- CuF2 (copper(II) fluoride), ultrathin sheet: PBE+U ionization potential 8.76 eV
- orthorhombic ordered Hf1.5Zr0.5N (Amm2), P = 10 GPa: PET-OMat-S (machine-learned potential) volume 14.9 Å³ per atom
- TlI (thallium iodide), ultrathin sheet: r2SCAN meta-GGA (remark: without LO-TO splitting) highest zone-center phonon frequency 88 cm⁻¹
- monoclinic GeSi2N4 (P21/m): GFN1-xTB (tight binding) hole mass (harmonic mean over directions) 2.068 m_e
- rock-salt ScP (Fm-3m): r2SCAN meta-GGA formation energy -1.70 eV per atom [lab value: formation enthalpy -343 kJ/mol (298 K, Knudsen effusion at 1767-2209 K)]
- tetragonal ReMnCa3Se7 (I4mm): DFT-LDA net magnetic moment 0.33 μB per atom
- trigonal CuAg2ClBr2 (P3m1): PW91 (remark: doubtful: it includes the strain energy of another functional's geometry) formation energy -0.34 eV per atom
- rhombohedral NbHf (R-3m): DFT (PBEsol) formation energy 0.23 eV per atom
- MnFe2Pt4Ni5 (Pmm2), -3% uniaxial strain along [100]: PET-OMat-S (machine-learned potential) energy relative to the unstrained cell 5.861 meV/atom, uniaxial stress, positive in tension -4.693 GPa
- orthorhombic Mg6S3SeTe2 (Pmm2): MACE-MPA-0 (machine-learned potential) volume 27.5 Å³ per atom
- HfW2TiO8 (Cmmm), -0.5% uniaxial strain along [001]: r2SCAN meta-GGA density of states within about 0.4 eV of the Fermi level 0.376 states/eV per atom, energy relative to the unstrained cell 0.369 meV/atom, uniaxial stress, positive in tension -1.941 GPa
- cubic ZrC (zirconium carbide) (Fm-3m), lattice parameters set to TaC values: DFT (PBE) density of states within about 0.2 eV of the Fermi level 0.135 states/eV per atom
- trigonal Ti6O (P-31m): DFT (PBEsol) density of states within about 0.2 eV of the Fermi level 0.747 states/eV per atom
- Li4PbN2 (I41/amd): MACE-MPA-0 (machine-learned potential) elastic constant C11 117.0 GPa, elastic constant C12 22.94 GPa, elastic constant C13 29.80 GPa, elastic constant C33 109.2 GPa, elastic constant C44 -30.91 GPa
- rhombohedral ordered Sn0.2Si0.8 (R3m): DFT (PBEsol) formation energy 0.11 eV per atom
- Tl2Te5 (I4/m): DFT (PBE) (remark: doubtful) mean electron effective mass 0.14 electron masses
- TiNb2N3 (P-3m1): DFT (PBE) volume 10.4 Å³ per atom
- TiO2 (P6222): DFT (PBEsol) static dielectric constant 8.1 [lab value: TiO2 (phase not stated): static permittivity 100 (same at 1 MHz)]
- rhombohedral boron subnitride B13N2, P = 8 GPa: DFT-LDA density of states within about 0.4 eV of the Fermi level 0.175 states/eV per atom
- tetragonal IrLaGe3 (I4mm), P = 2 GPa: DFT-LDA density of states within about 0.2 eV of the Fermi level 0.304 states/eV per atom
- Si2CSn (R3m), at 2 GPa: rev-vdW-DF2 volume 16.5 Å³ per atom
- orthorhombic ordered PbS0.2Se0.4Te0.4 (Imm2): DFT (PBEsol) formation energy -0.45 eV per atom
- rhombohedral KO3Br (R3m): rVV10 calculated band gap 3.56 eV
- 1T-TiS2 (P-3m1): rev-vdW-DF2 elastic constant C13 11.45 GPa, elastic constant C33 44.21 GPa, elastic constant C44 16.73 GPa, Poisson's ratio (Hill average) 0.199
- monoclinic ordered Sc0.6In0.2Al0.2N (Cm), biaxially strained by +1.2% in the (100) plane: DFT (PBE) hole mass (harmonic mean over directions) 0.478 m_e, energy relative to the unstrained cell 3.907 meV/atom, mean in-plane stress, positive in tension 4.730 GPa
- Li4AuCuSb2 (R3m), +2% biaxial strain in the (0001) plane: PET-OMat-S (machine-learned potential) energy relative to the unstrained cell 5.172 meV/atom, mean in-plane stress, positive in tension 2.318 GPa
- monoclinic ordered Sn0.5Si0.5O2 (C2): DFT-LDA volume 17.3 Å³ per atom
- cubic SnIr2Li (Fm-3m): r2SCAN+rVV10 volume 14.6 Å³ per atom
- hexagonal Zr3C2 (P63/mmc): vdW-DF-C09 density of states within about 0.2 eV of the Fermi level 0.258 states/eV per atom
- rock salt strontium telluride (Fm-3m): PBEsol+SOC calculated smallest direct gap 2.084 eV [lab value: smallest direct gap 3.6 eV (optical spectroscopy)]
- trigonal CoMn2O3 (P-3m1): DFT (PBEsol) (remark: doubtful) formation energy -1.04 eV per atom
- orthorhombic MoW2Si6 (C222), biaxially strained by +1.6% in the (001) plane: DFT (PBE) volume 13.9 Å³ per atom